{"compound": "Co4Nb2W3", "space_group": "P-3m1, trigonal", "method": "r2SCAN", "remark": "without LO-TO splitting", "highest phonon wavenumber at q = 0 (without LO–TO splitting) [cm^-1]": 245}
{"compound": "GaZr3", "space_group": "Pm-3m, cubic", "system": "lattice fixed to that of Zr3Sn", "method": "r2SCAN", "near-Fermi-level density of states (DOS, window half-width ≈ 0.2 eV) [states/eV per atom]": 0.815, "average Fermi velocity [10⁵ m/s]": 3.304, "unscreened plasma energy averaged over polarisation directions [eV]": 3.731, "direction-averaged ρλ [10⁻¹⁶ Ω m²]": 14.36}
{"compound": "BiIZn", "space_group": "Cmcm, orthorhombic", "system": "uniaxial [001] strain of +1.6%", "method": "r2SCAN+D3(BJ)", "longest Zn–neighbour distance in the first coordination sphere [angstrom]": 2.695, "mean transverse strain ε_trans [%]": -0.649}
{"compound": "MoTa10V", "space_group": "C2/m, monoclinic", "method": "PBEsol", "near-Fermi-level density of states (DOS, window half-width ≈ 0.4 eV) [states/eV per atom]": 1.249, "polycrystalline shear modulus in the Voigt-Reuss-Hill approximation [GPa]": 63.90, "polycrystalline Young's modulus (Hill) [GPa]": 174.2, "VRH Poisson's ratio": 0.363, "longitudinal wave speed c_L in a polycrystal [km s⁻¹]": 4.328, "transverse elastic wave velocity in the polycrystal [km s⁻¹]": 2.007}
{"compound": "CaNi2Ga", "space_group": "R-3m", "method": "rSCAN", "volume per atom [Å³ per atom]": 18}
{"compound": "AsBi3Sn2Zn2", "space_group": "C2, monoclinic", "method": "LAK", "remark": "doubtful: it includes the strain energy of another functional's geometry", "ΔH_f [eV/atom]": 0.0}
{"compound": "stibnite-type Bi2S3", "system": "+0.75% isotropic strain within the (100) plane", "method": "evGW0@r2SCAN", "theoretical band gap [eV]": 1.9, "measured": "unstrained Bi2S3 (Pnma): band gap 1.3 eV (direct)"}
{"compound": "Cr2Mn3Al", "space_group": "P4/mmm", "system": "+3% biaxial strain in the (001) plane, other dimensions held", "method": "r2SCAN", "near-Fermi-level density of states (DOS, window half-width ≈ 0.2 eV) [states/eV per atom]": 0.498, "strain energy E_s [meV/atom]": 36.58, "avg. in-plane stress (+ = tension) [GPa]": 16.27}
{"compound": "AsTe", "space_group": "I4/mmm, tetragonal", "method": "HSE06", "volume per atom [Å³ per atom]": 27}
{"compound": "Pb4S2SeTe", "space_group": "R3m", "method": "MACE-MPA-0 (machine-learned potential)", "polycrystalline shear modulus in the Voigt-Reuss-Hill approximation [GPa]": 21.91, "polycrystalline Young's modulus (Hill) [GPa]": 56.41, "single-crystal elastic constant C11 [GPa]": 71.64, "single-crystal elastic constant C12 [GPa]": 26.41, "single-crystal elastic constant C13 [GPa]": 34.66, "single-crystal elastic constant C33 [GPa]": 62.57}
{"compound": "As4CaLaMg4", "space_group": "C2/m, monoclinic", "method": "PET-MAD-S 1.6 (machine-learned potential)", "volume per atom [Å³ per atom]": 24}
{"compound": "ceria (CeO2)", "system": "-3% isotropic strain within the (110) plane", "method": "LDA", "theoretical band gap [eV]": 1.9, "measured": "unstrained CeO2 (Fm-3m): band gap 3.2 eV (bulk)"}
{"compound": "MgSnP2", "space_group": "I-42d", "system": "+3.6% uniaxial strain along [110], other dimensions held", "method": "PBEsol", "remark": "without LO-TO splitting", "highest phonon wavenumber at q = 0 (without LO–TO splitting) [cm^-1]": 339}
{"compound": "Al3Pt2Y", "space_group": "P6/mmm, hexagonal", "method": "HSE06", "volume per atom [Å³ per atom]": 17}
{"compound": "W", "space_group": "P6/mmm, hexagonal", "method": "AM05", "near-Fermi-level density of states (DOS, window half-width ≈ 0.2 eV) [states/eV per atom]": 1.260, "average Fermi velocity [10⁵ m/s]": 3.749}
{"compound": "HgZn8", "space_group": "I4/mmm, tetragonal", "method": "r2SCAN", "volume per atom [Å³ per atom]": 15}
{"compound": "Br6CdTh", "space_group": "C2/m, monoclinic", "method": "rVV10", "lowest Γ-point phonon frequency excluding acoustic modes (imaginary reported as negative) [cm^-1]": 35.84}
{"compound": "CaPd2Zr", "space_group": "P4/mmm, tetragonal", "method": "PBEsol", "bulk resistivity at room temperature [μΩ cm]": 18}
{"compound": "TeO2", "space_group": "P212121", "method": "r2SCAN", "length of lattice vector a [angstrom]": 4.407, "c-axis length [angstrom]": 8.762, "crystallographic density D_x [g cm⁻³]": 5.636, "mean nearest-neighbour (NN) spacing [angstrom]": 1.875, "measured": "a = 4.351, b = 4.898, c = 8.576 Å (diffraction, on the paper's own axes); TeO2 (paratellurite, P41212): density 6.043 g/cm³ (from unit cell)"}
{"compound": "BaPtSi3", "space_group": "I4mm, tetragonal", "method": "PBEsol+SOC", "theoretical band gap [eV]": 0.0, "measured": "band gap 0 eV (a metal, no gap)"}
{"compound": "Cl2HgSb2Se2", "space_group": "C2/m, monoclinic", "system": "+1.6% isotropic strain within the (001) plane", "method": "optB88-vdW", "theoretical band gap [eV]": 0.3}
{"compound": "AsB4Sb3", "space_group": "I-42m, tetragonal", "method": "PBEsol+D3", "volume per atom [Å³ per atom]": 17}
{"compound": "La6Cu2SiGeSe14", "space_group": "P3", "method": "MGGAC", "theoretical band gap [eV]": 2.1}
{"compound": "LuO4Sb", "space_group": "P2/c, monoclinic", "method": "PBEsol", "average nearest-neighbor distance at the 4-coordinate Sb site [angstrom]": 1.982}